r2SCAN+U predicts that CsNaNpF₆ (No. 163) has an average volume per atom of 22.4 Å^3/atom. r²SCAN predicts that NaAlGe (No. 129) has an average volume per atom of 21.1 Å^3/atom. As measured, NaAlGe (P4/nmm) has a volume of 21.46 Å³/atom (diffraction). r²SCAN gives Y₄CoNi₃ (No. 25) an average volume per atom of 20.4 Å^3/atom. r2SCAN+rVV10 gives Cs₃PmDy₂Te₆ (No. 12) an average volume per atom of 39.3 Å^3/atom.